Simulation summary

We ran HSE06 on a (11-20) slab of rhombohedral Hf<sub>3</sub>ZrN<sub>3</sub> in #160 (6.4 Å film) (remark: doubtful: it includes the strain energy of another functional's geometry) and found that its surface formation energy is 2.50 J m⁻².

When a V<sub>Pd</sub><sup>×</sup> center in hexagonal PdAg<sub>3</sub> in #194 (24-atom cell) is calculated with PBEsol, the DOS within ~0.4 eV of E<sub>F</sub> is 0.286 states/eV per atom.

When a Cu<sub>Zn</sub> center (site 3 of 3) in rhombohedral MgZn<sub>3</sub>Se<sub>3</sub>Te in #160 (1 in 12) is calculated with r2SCAN, the substitutional energy is 1.20 eV.

When a Mn<sub>Ni</sub> center in rhombohedral Mg<sub>2</sub>Ni<sub>3</sub>As in #166 (1 in 12) is calculated with LDA, the DOS within ~0.4 eV of E<sub>F</sub> is 0.513 states/eV per atom, the spin polarization near the Fermi level is -1.67 %, the net spin magnetization integrated over the cell is 2.798 μB and the largest local spin magnetic moment μ<sub>spin</sub> is 3.121 μB.

We ran PBEsol on a Li<sub>Cu</sub> center (site 1 of 2) in tetragonal NiCu<sub>6</sub>Zn in #123 (1 in 24) and found that its DOS within ~0.4 eV of E<sub>F</sub> is 0.364 states/eV per atom.

We ran SOGGA11 on a Sb<sub>Mo</sub> center (site 2 of 2) in β-magnesium molybdate (1 in 4) and found that its net spin magnetization integrated over the cell is 1 μB and its largest local spin magnetic moment μ<sub>spin</sub> is 0.222 μB.

When a (010) slab of MgIn<sub>3</sub>Sn<sub>2</sub> (about 14 Å thick (on the ordered crystal's own axes), with Sb for the outermost Sn) is calculated with PBEsol, the calculated bandgap energy is 0.00 eV.

When monoclinic NaAsS<sub>2</sub> in #9 is calculated with HSE06, the calculated max. energy gap near E<sub>F</sub> is 2.343 eV and the calculated E<sub>LUMO</sub> − E<sub>HOMO</sub> is 2.343 eV. When NaAsS2 (P21/c) is measured, the band gap is 2.23 eV.

When the (10-10) surface of Hf2TlC in P63/mmc (14.3 Å film) is calculated with r2SCAN+SOC, the DOS within ~0.2 eV of E<sub>F</sub> is 0.457 states/eV per atom.

We ran HSE06 on a P<sub>N</sub> center (site 1 of 7) in monoclinic ZrTi<sub>5</sub>NbN<sub>7</sub> in #8 (1 in 21) and found that its DOS within ~0.4 eV of E<sub>F</sub> is 0.311 states/eV per atom.

When a (110) slab of ZrSi2-type hafnium digermanide (3.7 Å film) is calculated with r2SCAN, the surface formation energy is 1.60 J m⁻².

When tetragonal Ba<sub>2</sub>V<sub>2</sub>O<sub>5</sub> in #123 is calculated with r2SCAN, the unit-cell parameter a is 3.887 Å and the unit cell dimension c is 8.124 Å.

When a neutral Al vacancy (next to 8 Al and 4 Ta) in TiTaAl4 in I-4m2 (24-atom cell, from the pure elements) is calculated with TM (remark: doubtful: it includes the strain energy of another functional's geometry), the defect formation enthalpy ΔH<sub>f</sub> is 1.93 eV.

When a two-dimensional (2D) nanosheet of monoclinic Sb<sub>4</sub>STe<sub>5</sub> in #8 (3 layers) is calculated with PBEsol (remark: doubtful), the conduction band minimum below the vacuum level is 4.32 eV.

When a (11-20) slab of NiAs-type niobium monosulfide in #194 (6.5 Å film) is calculated with PBEsol, the vacuum work function is 3.98 eV.

When a Fe<sub>V</sub> center in L12 VRh<sub>3</sub> (25% Fe) is calculated with r2SCAN, the DOS within ~0.4 eV of E<sub>F</sub> is 0.732 states/eV per atom, the spin polarization near the Fermi level is 6.73 %, the net spin magnetization integrated over the cell is 4.065 μB and the largest local spin magnetic moment μ<sub>spin</sub> is 3.470 μB.

When cubic PdIn in #221 is calculated with MS-B86bl, the DOS within ~0.4 eV of E<sub>F</sub> is 0.333 states/eV per atom.

When a Ni<sub>Al</sub> center (13-fold site) in monoclinic Ru<sub>5</sub>Al<sub>6</sub> in #12 (1 in 18) is calculated with r2SCAN, the DOS within ~0.4 eV of E<sub>F</sub> is 0.712 states/eV per atom.

We ran OFR2 on tetragonal ditantalum silicide in #140 and found that its DOS within ~0.4 eV of E<sub>F</sub> is 0.580 states/eV per atom.

When a (0001) slab of rhombohedral Rh<sub>2</sub>Cu<sub>2</sub>Zn<sub>3</sub> in #166 (18.1 Å film) is calculated with WC, the DOS within ~0.2 eV of E<sub>F</sub> is 0.506 states/eV per atom.

When Zn3HgV4O14 in C2 is calculated with r2SCAN, the calculated bandgap energy is 2.26 eV.

When monoclinic Sc<sub>4</sub>AuSe<sub>3</sub> in #13 is calculated with PBEsol, the DOS within ~0.4 eV of E<sub>F</sub> is 0.559 states/eV per atom.

When cubic MnFe<sub>11</sub>Ir<sub>4</sub> in #221 is calculated with r2SCAN, the DOS within ~0.4 eV of E<sub>F</sub> is 0.565 states/eV per atom, the spin polarization near the Fermi level is -36.83 %, the largest local spin magnetic moment μ<sub>spin</sub> is 3.546 μB and the alloy formation enthalpy from the Fm-3m parent compounds Fe<sub>3</sub>Ir and Mn<sub>3</sub>Ir is 20.51 meV/atom.

When a (110) slab of monoclinic Pd<sub>3</sub>Se<sub>4</sub> in #12 (10.9 Å film) is calculated with r2SCAN, the vacuum work function is 5.32 eV.

When La2Pt3GaSi4 in P-4m2 is calculated with HISS, the DOS within ~0.4 eV of E<sub>F</sub> is 0.253 states/eV per atom.

We ran PBEsol on a V<sub>O</sub><sup>×</sup> center (site 2 of 2) in monoclinic HCrO<sub>2</sub> in #9 (32-atom cell, from the pure elements) (remark: doubtful: it relaxed to a cell whose proportions differ from the given one's by over 8%) and found that its defect formation enthalpy ΔH<sub>f</sub> is 5.15 eV.

We ran PBEsol on Sc2PtPdGa4 in Amm2 and found that its Debye characteristic temperature from elastic data is 335.4 K.

We ran HSE06 on the (010) surface of Rb2CdSbH in P21/m (7.1 Å film) and found that its conduction band minimum below the vacuum level is 1.58 eV.

When a two-dimensional (2D) nanosheet of orthorhombic ZrSnTe<sub>4</sub> in #36 (2 layers) is calculated with LDA, the conduction band minimum below the vacuum level is 4.27 eV.

When orthorhombic HfSnS<sub>4</sub> in #26 is calculated with HSE06+D3, the calculated minimum vertical band gap is 1.877 eV.

When trigonal In<sub>2</sub>GaAs<sub>2</sub>Sb in #164 is calculated with HSE03, the DOS within ~0.4 eV of E<sub>F</sub> is 0.408 states/eV per atom.

We ran r2SCAN+D3(BJ) on monoclinic ZrPtSSe<sub>3</sub> in #6 and found that its enthalpy of formation is -0.97 eV per atom.